DFT results

Compound & Space group & Case & Theory & Remark & Calculated electronic band gap [eV] & expt. \\
\hline
tetragonal Hf2TaNbC4 & I4/mmm & - & GGA-PBEsol & - & 0.0 & - \\
orthorhombic PbTiO3 & Amm2 & biaxially strained by +2% in the (001) plane & PBE+SOC & - & 2.3 & - \\
rhombohedral SrZrO3 & R3m & using the SrTiO3 cell parameters & SCAN & - & 4.4 & - \\
trigonal TiSnS4 & P-3m1 & +1.6% equibiaxial strain in (0001), other strain components zero & GW (G0W0@PBE) & - & 1.2 & - \\
vacancy-ordered double perovskite Cs2WCl6 & - & - & HSE & - & 0.0 & - \\
In3GaTe2Se2 & - & sheet, uniaxial strain of +2% in the sheet plane, transverse to the shortest primitive vector, no Poisson relaxation & SCAN & - & 1.5 & - \\
6H-SiC & P63mc & +1% biaxial strain in the (0001) plane & GFN1-xTB (tight binding) & - & 2.3 & unstrained SiC (6H, P63mc): band gap = 2.86 eV (300 K) \\
SnCdSeTe & - & sheet, on the lattice of SnGeSeTe & WC & - & 0.0 & - \\
monoclinic K2PbSnO3 & C2 & +2% equibiaxial strain in (001), other strain components zero & PBE+D3(BJ) & - & 1.2 & - \\
YAlGa2N4 & I-4 & +0.8% uniaxial strain along [001] & HSE06@PBE & - & 3.2 & - \\
rhombohedral ordered ZnSe0.5Te0.5 & R3m & +1.5% equibiaxial strain in (0001), other strain components zero & HSE06@PBE & - & 1.4 & unstrained ZnSe0.5Te0.5 (alloy, F-43m): band gap = 2.3 eV \\
orthorhombic CdSnO2 & Imma & - & r2SCAN+rVV10 & - & 0.7 & - \\
InAlGa3Sb5 & Pm & +3% uniaxial strain along [001], other dimensions held & GGA-PBEsol & doubtful: the gap is so narrow that the bands may be crossed or inverted & 0.0 & - \\
Y2Sc2InN5 & R3m & - & GGA-PBE & - & 0.6 & - \\
trigonal Cd2HgS2Se & P3m1 & biaxially strained by -0.8% in the (0001) plane & HSE06@PBE & - & 0.9 & - \\
monoclinic Ga5AlAs6 & Cm & biaxially strained by +0.5% in the (001) plane & HSE06@PBE & - & 1.3 & - \\
tetragonal YAg2AlH8 & I-4 & - & LDA & - & 0.4 & - \\
cubic HfS2 & Fd-3m & - & HSE & - & 1.3 & HfS2 (P-3m1): band gap = 1.96 eV \\
trigonal MgZnPI & P3m1 & biaxially strained by +0.8% in the (0001) plane & AM05 & - & 1.0 & - \\
tetragonal Fe2Pt3Ni3 & P4mm & - & GGA-PBE & - & 0.0 & - \\
CdI2-type MnI2 & - & - & HSE & not the ground state & 3.1 & MnI2 (P-3m1): band gap = 4.4 eV (film, 1 layer, scanning tunnelling microscopy and spectroscopy) \\
hcp Ti & - & biaxially strained by +1.6% in the (0001) plane & GGA-PBEsol & - & 0.0 & unstrained Ti (P63/mmc): band gap = 0 eV (a metal, no gap) \\
monoclinic Mg4TeSeS2 & Cm & - & GGA-PBE & - & 2.0 & - \\
orthorhombic ordered AlAs0.75Sb0.25 & Amm2 & - & PBE0 & - & 2.2 & - \\
zinc blende ZnS & - & +2.4% [111] uniaxial strain, lateral dimensions fixed & GW (G0W0@PBE) & - & 3.2 & unstrained ZnS (zincblende, F-43m): band gap = 3.8 eV (direct) \\
hexagonal W2Cr5N7 & P-6m2 & - & r²SCAN & - & 0.0 & - \\
trigonal Sr3Ga3Si2TaO14 & P321 & - & r²SCAN & - & 4.7 & - \\
hexagonal MoSSe & P-6m2 & - & HSE06@PBE & - & 1.2 & MoSSe (P3m1): band gap = 1.96 eV (film, 1 layer, 13 K, scanning tunnelling spectroscopy) \\
HfMoO5 & I4mm & - & revTPSS & - & 1.0 & - \\
monoclinic V2Co3Cu3 & C2/m & uniaxial strain ε = -1.5% along [001] & RPBE & - & 0.0 & - \\
colquiriite-type LiCaCrF6 & - & moments aligned ferromagnetically & HSE & - & 6.0 & - \\
rhombohedral HgPbSeTe & R3m & - & LAK & - & 0.4 & - \\